Simulation summary

DFT-PBEsol predicts that Ta2Mo (space group P-3m1) has a calculated band gap of 0.00 eV.
MS2 gives Si2 Ti1 Zr1 (space group Pmn21, #31) a calculated band gap of 0.00 eV.
DFT (r2SCAN) predicts that O8 Ti3 Zr1 (space group C222, #21) (+2.4% biaxial strain in the (010) plane, other dimensions held) has a calculated band gap of 2.51 eV.
Experimentally, Sn3N4 (Fd-3m) has a band gap of 1.6 eV (powder, soft X-ray absorption and emission spectroscopy). HSE06@PBE predicts that beta-Sn3N4 has a calculated band gap of 1.30 eV.
HSE06@PBE gives Cd1 S2 Zn1 (space group P3m1, #156) (-3% biaxial strain in the (11-20) plane, other dimensions held) a calculated band gap of 2.61 eV.
DFT-PBE predicts that Nb1 Se4 V1 (space group Cmmm, #65) has a calculated band gap of 0.00 eV.
HSE03 predicts that Au2 K1 Na1 O2 Rb4 (space group P4/mmm, #123) (-1.5% biaxial strain in the (001) plane) has a calculated band gap of 1.08 eV.
In experiments on Si0.5Ge0.5 (alloy, amorphous), the optical gap is 1.43 eV (film, hydrogenated a-Si,Ge:H, about 50 at.% Ge, magnetron sputtered, Tauc plot). GW (G0W0 from PBE) gives 2H-SiGe (at 2 GPa) a calculated band gap of 0.87 eV.
PBE0@PBE predicts that Bi2 Sb2 Sn1 Te7 (space group P3m1, #156) (+1.6% biaxial strain in the (0001) plane) (remark: doubtful: the step to a band edge, which was taken from another method's bands, may not hold here) has a calculated band gap of 0.68 eV.
PBE0@PBE gives In4 S1 Se2 Te1 (space group P3m1, #156) a calculated band gap of 1.43 eV.
WC gives Ga1 In1 Te2 (space group I222, #23) (+2% biaxial strain in the (010) plane, other dimensions held) a calculated band gap of 0.00 eV.
hybrid DFT (HSE06) predicts that ScGaN2 (space group P-3m1) has a calculated band gap of 1.58 eV.
DFT-PBEsol gives Mn1 Pd1 Te2 (space group P-3m1, #164) (-1.5% uniaxial strain along [0001], other dimensions held) a calculated band gap of 0.00 eV.
DFT-PBEsol gives Hg6 S1 Se1 Te6 Zn2 (space group R3m, #160) (remark: doubtful: the gap is so narrow that the bands may be crossed or inverted) a calculated band gap of 0.02 eV.
DFT-PBEsol gives SnGe3O8 (space group Cmmm) a calculated band gap of 1.13 eV.
LAK predicts that Co2 In9 K1 (space group P6/mmm, #191) has a calculated band gap of 0.00 eV.